Simulation summary

Ti3GeN4O2 (space group P1)
functional: r2SCAN meta-GGA
average volume per atom: 15.8 Å³/atom

Pb3Sn2S2Se3 (space group R3m), -1.5% biaxial strain in the (11-20) plane
functional: r²SCAN+rVV10
average volume per atom: 26.5 Å³/atom

Ca4Si2Se7S (space group Pm)
functional: r2SCAN meta-GGA
average volume per atom: 25.6 Å³/atom

CoC2N2S2 (space group C2/m)
functional: optB88-vdW+U
average volume per atom: 16.2 Å³/atom
expt.: volume 16.72 Å³/atom (300 K, diffraction)

Ti-Au compound TiAu2 (space group I4/mmm), +1.2% biaxial strain in the (100) plane
functional: DFT (PBEsol)
average volume per atom: 16.5 Å³/atom
expt.: unstrained TiAu2 (I4/mmm): volume 16.74 Å³/atom (diffraction)

Nb2Te (space group P4/nmm)
functional: HSE06+D3(BJ)
average volume per atom: 19.6 Å³/atom

CsLaO2 (cesium lanthanum oxide) (space group P6_3/mmc)
functional: DFT (PBEsol)
average volume per atom: 20.5 Å³/atom

Zr-Ag-Al compound Zr4AgAl3 (space group I4/mmm)
functional: HISS
average volume per atom: 19.3 Å³/atom

Rb2MgSiSe4 (space group I-42m)
functional: HSE06 hybrid DFT
average volume per atom: 29.3 Å³/atom

InGa3As3Sb (space group Pm)
functional: DFT (PBEsol)
average volume per atom: 25.5 Å³/atom

Zr-Ru-Al compound ZrRuAl2 (space group F-43m)
functional: DFT (PBEsol)
average volume per atom: 15.7 Å³/atom

MgHgZn3Te5 (magnesium mercury zinc telluride) (space group R3m)
functional: DFT-LDA
average volume per atom: 29.7 Å³/atom

BeCd2Zn5S8 (space group R3m)
functional: HSE06 hybrid DFT
average volume per atom: 20.5 Å³/atom

KAgO2 (potassium silver oxide) (space group C2/c), +0.5% biaxial strain in the (001) plane
functional: AM05
average volume per atom: 20.3 Å³/atom

Ga4AlN4As (space group I-4m2), at 5 GPa
functional: SevenNet-0 (machine-learned potential)
remark: doubtful: it relaxed to a cell whose proportions differ from the given one's by over 8%
average volume per atom: 13.1 Å³/atom

SrSnO3 (strontium tin oxide) (space group Imma)
functional: r2SCAN meta-GGA
average volume per atom: 13.3 Å³/atom
expt.: SrSnO3 (Pnma): volume 13.07 Å³/atom (diffraction)